Simulation summary

Within the study of a defect (r2SCAN, against HSE06's band edges), As on Se's site in Ru2SeS3 (P21) is found to have a defect formation energy at mid-gap under the most favorable growth conditions of 1.05 eV. cubic AgTi3N (Pm-3m, #221) was studied in r2SCAN meta-GGA, where its mass density equals 6.24 g/cc, its energy relative to competing phases equals 30 meV per atom, its cohesion energy equals 5.21 eV/atom and its total density of states (TDOS) at EF equals 0.49 per eV per atom. Within HSE06+D3, MgAl2Te2S2 (R-3m) is found to have a net magnetic moment μ of 0.00 Bohr magnetons per atom. Ba3MoN3 (R-3) was studied in r2SCAN meta-GGA, where its atomic volume equals 23.0 Å³/atom. orthorhombic Al7Cu24Ge (Imm2, #44) was studied in r2SCAN meta-GGA, where its bulk modulus K equals 151 GPa. Within the study of doping limits (r2SCAN+rVV10, against HSE06's band edges), K2C2O4 (Pbam) is found to have a p-type doping limit above the VBM of 1.14 eV. The (112) surface of Zr2Pd3Cd (P4mm) was studied in r2SCAN meta-GGA, where its specific surface energy equals 1.67 J m-2. Within an optimally tuned hybrid with spin-orbit coupling, epsilon-silver vanadium oxide (C2/m, #12) is found to have a computed Eg of 2.81 eV. In experiments on Ag2V4O11 (C2/m), the band gap is 2.0 eV (nanostructure, diffuse reflectance). Within HSE06+D3, defect chalcopyrite zinc gallium telluride is found to have a net magnetic moment μ of 0.00 Bohr magnetons per atom. Within r2SCAN meta-GGA, the point defect v_Ni⁰ in cubic PtNi4U (F-43m, #216) (Ni-rich) is found to have an energy of formation of 1.37 eV. triclinic Ga2Zn3CdAg2S8 (P1, #1) was studied in r2SCANh, where its high-frequency dielectric constant ε∞ equals 5.42, its lowest zone-center optical phonon frequency equals 43 cm⁻¹ and its highest optical phonon frequency for q → 0 including the nonanalytic term equals 387 cm⁻¹. Within r2SCAN meta-GGA, orthorhombic Co5Mg2B4 (Fmmm, #69) is found to have a bulk modulus K of 182 GPa. orthorhombic cadmium selenite (CdSeO3) (Pnma, #62) was studied in the study of doping limits (r2SCAN+rVV10, against HSE06's band edges), where its E_CBM − E_pin for n-type doping equals 1.31 eV and its p-type doping limit above the VBM equals 0.77 eV. Within r2SCAN meta-GGA, the (130) surface of LaCu4Si2 (Cmmm) is found to have a workfunction of 3.85 eV. Within r2SCAN meta-GGA, layered LiMoO2 (R-3m) is found to have a bulk modulus K of 181 GPa. Within r2SCAN meta-GGA, tetragonal SnScNd (I4/mmm, #139) is found to have a mass density of 6.02 g/cc, an energy relative to competing phases of -63 meV per atom and a total density of states (TDOS) at EF of 0.51 per eV per atom. orthorhombic BeCsAsO4 (Pna21, #33) was studied in TASK, where its computed Eg equals 6.36 eV. tetragonal In6ZrCe (P4/mmm, #123) was studied in r2SCAN+rVV10, where its computed Eg equals 0.00 eV. Within r2SCAN meta-GGA, AlTa3C2 MAX phase is found to have a net magnetic moment μ of 0.00 Bohr magnetons per atom. Within band alignment in G0W0 (on r2SCAN's bands), a (0 0 1)-oriented surface of orthorhombic WRa2O5 (Pnma, #62) is found to have a G0W0 ionization potential of the most stable surface of 4.88 eV and an E_vac − E_CBM (G0W0, most stable face) of 0.26 eV. Within the study of a defect in HSE06 (with r2SCAN's lattice and size correction), the point defect As_Al in tetragonal Al2ZnGeN4 (I-42m, #121) is found to have a donor level below the CBM (HSE06) of 1.14 eV and an ionisation energy of the defect's deepest level with respect to the nearer band edge (HSE06) of 1.14 eV. Within r2SCAN meta-GGA, tetragonal Zn3Rh4Sb (I4/mmm, #139) is found to have a mass density of 10.73 g/cc, an energy relative to competing phases of -2 meV per atom, a cohesion energy of 4.10 eV/atom and a total density of states (TDOS) at EF of 0.18 per eV per atom. The point defect v_O⁰ in cubic bismuth iridate (Bi2Ir2O7) (Fd-3m, #227) was studied in r2SCAN meta-GGA, where its change in net magnetic moment per vacancy equals 0.00 μ_B. orthorhombic CoBa2F6 (Cmce, #64) was studied in r2SCAN meta-GGA, where its bulk modulus K equals 70 GPa.